Computed values

DFT-PBEsol run on Y₂Sc₄AlGaN₈ (P1) finished: V/N = 12 Å3/atom
AM05 run on fcc nickel finished: V/N = 10 Å3/atom; vs expt.: volume = 10.94 Å³/atom (293 K, diffraction)
DFT-PBE run on AgAl (P3̄m1) finished: V/N = 17 Å3/atom; vs expt.: AgAl (R-3m): volume = 17.18 Å³/atom (diffraction)
DFT-PBE run on fcc aluminum finished: V/N = 16 Å3/atom; vs expt.: volume = 16.60 Å³/atom (diffraction)
MACE-MPA-0 (machine-learned potential) run on Mg₂Ni (I4/mcm) finished: V/N = 17 Å3/atom; vs expt.: Mg2Ni (P6222): volume = 17.25 Å³/atom (diffraction)
SCC-DFTB (tight binding) run on 4H-Ag (P63/mmc) finished: V/N = 19 Å3/atom; vs expt.: volume = 18.04 Å³/atom (diffraction)
SevenNet-l3i5 (machine-learned potential) run on Cs₂YAgF₆ (Fm3̄m) finished: V/N = 21 Å3/atom
rigid-ion Morse (force field) run on zirconia (P4₂/nmc) (remark: doubtful) finished: V/N = 11 Å3/atom; vs expt.: volume = 11.16 Å³/atom (diffraction)